* Cd2Si2As3P (No. 5): DFT (r2SCAN) volume 23.2 Å³ per atom
* Sc2Au3Ga5 (Ibam): DFT (r2SCAN) volume 18.3 Å³ per atom
* TaLaCa2O6 (No. 7): r2SCANh volume 13.6 Å³ per atom
* Zn2MgAs2 (No. 164): r2SCAN+rVV10 volume 18.8 Å³ per atom
* InCuSiSe4 (No. 82): r2SCAN+rVV10 volume 24.6 Å³ per atom
* ε-dititanium nitride: DFT (r2SCAN) volume 12.3 Å³ per atom [measured: volume 12.37 Å³/atom (diffraction)]
* vanadium oxydifluoride (No. 9): r2SCAN+U volume 12.6 Å³ per atom
* Ni2Si3 (No. 194): DFT (r2SCAN) volume 12.8 Å³ per atom
* PdNi2Si4 (No. 12): DFT (r2SCAN) volume 13.4 Å³ per atom
* AgZnInSe3 (Cm): hybrid DFT (HSE06) volume 26.5 Å³ per atom
* Al6Ga2Co (No. 2): DFT (r2SCAN) volume 16.1 Å³ per atom
* ZnFeMn2N (No. 123): DFT (r2SCAN) volume 11.8 Å³ per atom